{"formula": "zinc-blende TiC", "sg": "F-43m, cubic", "xc": "PBE", "volume [Å³/atom]": 13.3, "experimental value": "TiC (Fm-3m): volume = 10.13 Å³/atom (diffraction)"}
{"formula": "ScPbSe2I", "sg": "I-4m2", "xc": "LDA", "energy of formation [eV/atom]": -1.02}
{"formula": "Ag2S", "sg": "P6_3/mmc, hexagonal", "xc": "PW91", "remark": "doubtful", "density of states within about 0.2 eV of the Fermi level [states/eV per atom]": 0.106}
{"formula": "ordered In1.5Ga0.5S3", "sg": "R3, rhombohedral", "case": "-1.5% equibiaxial strain in (0001)", "xc": "HSEsol", "theoretical smallest direct gap [eV]": 1.531}
{"formula": "YScIn2N4", "sg": "I4/mmm", "case": "+3% shear strain between [001] and [100]", "xc": "SevenNet-l3i5 (machine-learned potential)", "energy relative to the unstrained cell [meV/atom]": 3.216, "shear stress [GPa]": 2.613}
{"formula": "MoSTe", "sg": "R3m, rhombohedral", "case": "-3% equibiaxial strain in (0001)", "xc": "PBE+D3(BJ)", "energy relative to the unstrained cell [meV/atom]": 26.11, "mean in-plane stress, positive in tension [GPa]": -7.027}
{"formula": "α-Sn", "sg": "Fd-3m", "case": "-1.6% uniaxial strain along [001]", "xc": "PET-OMAD-S (machine-learned potential)", "remark": "without LO-TO splitting", "top optical phonon [cm-1]": 186, "experimental value": "Sn (alpha (diamond cubic), Fd-3m): highest zone-centre phonon = 196.7 cm⁻¹ (film, 300 K, Raman mapping)"}
{"formula": "RuNiBi2", "sg": "P-3m1, trigonal", "xc": "MACE-MPA-0 (machine-learned potential)", "bulk modulus [GPa]": 97}
{"formula": "calcite-type VBO3", "xc": "revPBE", "density of states within about 0.2 eV of the Fermi level [states/eV per atom]": 0.415, "spin polarisation near the Fermi level [%]": 100, "largest spin moment on one atom [μB]": 1.873}
{"formula": "GeTe", "sg": "F-43m, cubic", "xc": "PW91", "energy relative to the R3m structure [meV/atom]": 253.7}
{"formula": "Bi5SbSe2Te7", "sg": "P3m1, trigonal", "xc": "r2SCAN+D3(BJ)", "lattice constant a [Å]": 4.317, "lattice constant c [Å]": 30.82, "density [g/cm³]": 7.403, "mean distance to the nearest neighbour [Å]": 3.043, "shortest distance from Se to its first shell of neighbours [Å]": 2.892, "longest distance from Se to its first shell of neighbours [Å]": 3.106}
{"formula": "Cs2PdBr4", "sg": "P4/mmm", "xc": "r2SCAN", "volume [Å³/atom]": 42.9}
{"formula": "ordered PtGe0.5Si0.5", "sg": "P2_1, monoclinic", "xc": "LDA", "density of states within about 0.2 eV of the Fermi level [states/eV per atom]": 0.303}
{"formula": "Sn4S5TeSe2", "sg": "Cm", "xc": "LDA", "density of states within about 0.4 eV of the Fermi level [states/eV per atom]": 0.171}
{"formula": "SrNbAsO6", "sg": "P312, trigonal", "xc": "MACE-MPA-0 (machine-learned potential)", "volume [Å³/atom]": 14.1}
{"formula": "ZrTi3Si8", "sg": "Amm2", "case": "-0.8% uniaxial strain along [010]", "xc": "PBEsol", "density of states within about 0.4 eV of the Fermi level [states/eV per atom]": 0.280, "energy relative to the unstrained cell [meV/atom]": 0.712, "uniaxial stress, positive in tension [GPa]": -1.790}
{"formula": "WC-type CrC", "sg": "P-6m2, hexagonal", "case": "-2% equibiaxial strain in (0001)", "xc": "MACE-MPA-0 (machine-learned potential)", "remark": "without LO-TO splitting", "top optical phonon [cm-1]": 440}
{"formula": "SC16 AlAs", "xc": "r2SCAN", "Poisson's ratio (Hill average)": 0.220, "Vickers hardness (empirical estimate) [GPa]": 7.667, "longitudinal speed of sound in a polycrystal [km/s]": 5.943, "transverse speed of sound in a polycrystal [km/s]": 3.562, "elastic Debye temperature [K]": 424.3, "experimental value": "AlAs (F-43m): Poisson's ratio = 0.27, longitudinal speed of sound = 5.7 km/s (approximate, derived from GaAs/AlAs superlattice line frequencies with elastic model, along growth axis, Raman folded acoustic phonons); AlAs (cubic, F-43m): Debye temperature = 417 K (300 K); AlAs (sphalerite, F-43m): microindentation hardness = 5 GPa (50 g load)"}
{"formula": "NiGa4Al", "sg": "I4/mcm, tetragonal", "xc": "PBE", "largest spin moment on one atom [μB]": 0.000}
{"formula": "BiVO4", "sg": "P4/nbm, tetragonal", "case": "+2.4% strain along the [100] axis, no transverse cell relaxation", "xc": "PBEsol", "energy relative to the unstrained cell [meV/atom]": 3.722, "uniaxial stress, positive in tension [GPa]": 3.848}
{"formula": "PbTi2SiO8", "sg": "P3m1, trigonal", "case": "1 GPa", "xc": "PBEsol", "volume [Å³/atom]": 23.9}
{"formula": "Cr3Fe3Sn2", "sg": "P-6m2, hexagonal", "case": "uniaxial [0001] strain of +2%", "xc": "PET-OMat-S (machine-learned potential)", "energy relative to the unstrained cell [meV/atom]": 3.494, "uniaxial stress, positive in tension [GPa]": 3.896}
{"formula": "ordered Sn0.25Si0.75O2", "sg": "P2/m, monoclinic", "case": "ordered, space group P2/m", "xc": "PBEsol", "volume [Å³/atom]": 8.9}
{"formula": "NaFeMnO4", "sg": "Imma, orthorhombic", "case": "uniaxial [001] strain of +0.75%", "xc": "PBEsol", "theoretical band gap [eV]": 0.00}
{"formula": "Ca2ZrTiO6", "sg": "I4/m, tetragonal", "xc": "PBEsol", "remark": "doubtful", "hole mass (harmonic mean over directions) [m_e]": 0.724}
{"formula": "CdHgZnTe3", "sg": "Cm, monoclinic", "xc": "r2SCAN", "hole mass (harmonic mean over directions) [m_e]": 0.138}
{"formula": "PbSiN2", "sg": "P3m1", "case": "+1% biaxial strain in the (0001) plane", "xc": "HSE06@PBE", "theoretical smallest direct gap [eV]": 1.972}
{"formula": "MoC", "sg": "P63/mmc", "xc": "PBE", "density of states within about 0.2 eV of the Fermi level [states/eV per atom]": 0.335}
{"formula": "TiVWN3", "sg": "P3m1, trigonal", "xc": "PBE", "density [g/cm³]": 9.412, "mean distance to the nearest neighbour [Å]": 2.097, "lattice constant a [Å]": 2.945, "lattice constant c [Å]": 7.625, "mean distance from the W site to its 6 nearest neighbours [Å]": 2.183}
{"formula": "Na2NiCoAs2", "sg": "P-4m2", "case": "-0.75% biaxial strain in the (110) plane", "xc": "PBE", "net moment [μB/atom]": 0.28}
{"formula": "La2Zn2CrO7", "sg": "P-42_1m, tetragonal", "xc": "PBE+U", "largest spin moment on one atom [μB]": 1.980}
{"formula": "DyMn3CoC", "sg": "P6/mmm", "xc": "PBE", "volume [Å³/atom]": 12.9}